Simulation summary

Task: estimate the LDA result for TaRh5 [Cmmm].
Answer: N(E) within ~0.2 eV of EF 0.826 states/eV per atom

Q: What does r2SCAN+rVV10 give for Al3AsSb2 [I-4m2, #119]?
A: The CBM effective mass is 0.19 m_e.

Q: What does HSE give for Hf2Nb2Al3 [P6/mmm, #191] (lattice fixed to that of Hf2Zr2Al3)?
A: The N(E) within ~0.2 eV of EF is 0.513 states/eV per atom.

Task: estimate the r²SCAN result for CdIr2Sn2 [P-3m1, #164] (+3% (0001) biaxial strain).
Answer: unit-cell parameter a 4.650 Å, length of lattice vector c 5.349 Å, crystal density 12.17 g/cm^3, ⟨dNN⟩ 2.677 Å, shortest Ir nearest-neighbour distance 2.636 Å and longest Ir bond length in the first coordination shell 2.842 Å

Q: What does HSE give for CdHgSe2 [Cm, #8]?
A: The V/N is 29.3 Å^3/atom.

Task: estimate the PBEsol+DMFT result for MnNi3 [R-3m, #166].
Answer: highest long-lived on-site d-electron moment in the paramagnetic (PM) phase 3.442 Bohr magnetons and max. d-shell μ_inst 3.622 Bohr magnetons

Task: estimate the GGA-PBEsol result for Zn4SnSb [P4/mmm, #123] (remark: without LO-TO splitting).
Answer: top zone-centre optical mode 199 cm^-1

Task: estimate the vdW-DF2 result for In4BAs2PSb2 [Cm, #8].
Answer: V/N 30.2 Å^3/atom

Q: What does MACE-MPA-0 (machine-learned potential) give for AlCo3Ge2 [P6/mmm, #191]?
A: The incompressibility is 163 GPa.

Q: What does WC give for NaLiZrF6 [P312, #149]?
A: The formation energy per atom is -3.45 eV atom⁻¹.

Experimentally, NbSi2 (P6222) has a formation enthalpy of -138.1 kJ/mol (hexagonal, 298 K).
Q: What does optB88-vdW give for C40 NbSi2?
A: The formation energy per atom is -0.38 eV atom⁻¹.

Q: What does r²SCAN give for TaAu [P4/nmm] (on the lattice of TaPt)?
A: The calculated energy band gap is 0.00 eV.

Experiment gives Fe2CoGe (F-43m) a saturation moment per atom of 1.25 μB (polycrystal, 5 K, SQUID magnetometry at 5 T).
Q: What does PBEsol+SOC give for Fe2CoGe [P4/mmm, #123]?
A: The net magnetization is 1.33 Bohr magnetons per atom.

Task: estimate the LDA result for Be2Cd4SeTe5 [P3m1, #156].
Answer: hole effective mass mh* harmonically averaged over directions 0.194 m_e

Task: estimate the rSCAN result for RbZnP [P6_3/mmc, #194].
Answer: calculated energy band gap 0.99 eV

As measured, unstrained CdTe (F-43m) has a volume of 34.01 Å³/atom (diffraction).
Q: What does r²SCAN give for zinc-blende CdTe (+3% uniaxial strain parallel to [110])?
A: The V/N is 35.6 Å^3/atom.

Task: estimate the LDA result for WRuCoPd [Pmmm] (remark: doubtful: it includes the strain energy of another functional's geometry).
Answer: formation energy per atom 0.03 eV atom⁻¹

Q: What does r²SCAN give for BaSrCa2Zn2Te6 [Amm2]?
A: The hole effective mass mh* harmonically averaged over directions is 0.411 m_e, the max. Γ phonon freq. (computed cell) is 200.2 cm^-1 and the mixing energy relative to BaCaZnTe3 and SrCaZnTe3 in the Cmcm structure is 2.415 meV atom⁻¹.

Task: estimate the LDA result for ZnSnBr6 [R-3, #148] (remark: without LO-TO splitting).
Answer: top zone-centre optical mode 192 cm^-1

Q: What does LDA give for SiGe [P6_3mc, #186] (+1% (10-10) biaxial strain)?
A: The V/N is 21.4 Å^3/atom.

Q: What does DD-RSH-CAM give for InAl2N3 [P3m1, #156] (+3% [0001] uniaxial strain, lateral dimensions fixed)?
A: The calculated direct gap Eg,dir is 2.273 eV.

As measured, CaMn2P2 (P-3m1) has an ordered moment of 4.2 μB (single crystal, for Mn, 6 K, single-crystal neutron diffraction).
Task: estimate the PBEsol+SOC result for CaMn2P2 [I4/mmm, #139].
Answer: N(E) within ~0.4 eV of EF 0.768 states/eV per atom, highest spin moment of any atom 1.022 Bohr magnetons and maximum absolute m_orb over all atomic sites 0.011 Bohr magnetons

Q: What does WC give for ScPt6Cu [P4/mmm]?
A: The N(E) within ~0.2 eV of EF is 0.937 states/eV per atom.

Q: What does PET-OMAD-S+D3(BJ) (machine-learned potential) give for WSTe [Pm, #6]?
A: The max. Γ phonon freq. (computed cell) is 398.0 cm^-1.

Q: What does LDA give for Sr2IrRhN2 [Pmmm, #47]?
A: The N(E) within ~0.2 eV of EF is 0.353 states/eV per atom.

Task: estimate the HSE result for KCN [Pnma] (remark: doubtful: two programs disagree under PBEsol).
Answer: calculated energy band gap 6.88 eV

In the lab, unstrained InN (wurtzite, P63mc) shows a band gap of 0.7 eV (298 K, approximate).
Q: What does HSE give for w-InN ([1-100]–[0001] shear strain: +1.5%)?
A: The calculated energy band gap is 0.67 eV.

Task: estimate the GGA-PBEsol result for SnHg3S4 [P-43m].
Answer: Hill-averaged Poisson ratio 0.475

Q: What does vdW-DF2 give for MoRh [P4/mmm, #123] (remark: without LO-TO splitting)?
A: The top zone-centre optical mode is 166 cm^-1.

Q: What does r²SCAN give for Rh2CuAl [P4/mmm, #123] (lattice fixed to that of Ni2CuAl)?
A: The resistivity–mean free path product in the basal plane is 5.855 10⁻¹⁶ Ω m² and the ρ0λ along c is 6.349 10⁻¹⁶ Ω m².

Task: estimate the MS1 result for ZrPdSn [P63mc].
Answer: calculated energy band gap 0.00 eV

Task: estimate the HSE result for In3P2As [Imm2, #44].
Answer: calculated direct gap Eg,dir 0.996 eV and hole effective mass mh* harmonically averaged over directions 0.140 m_e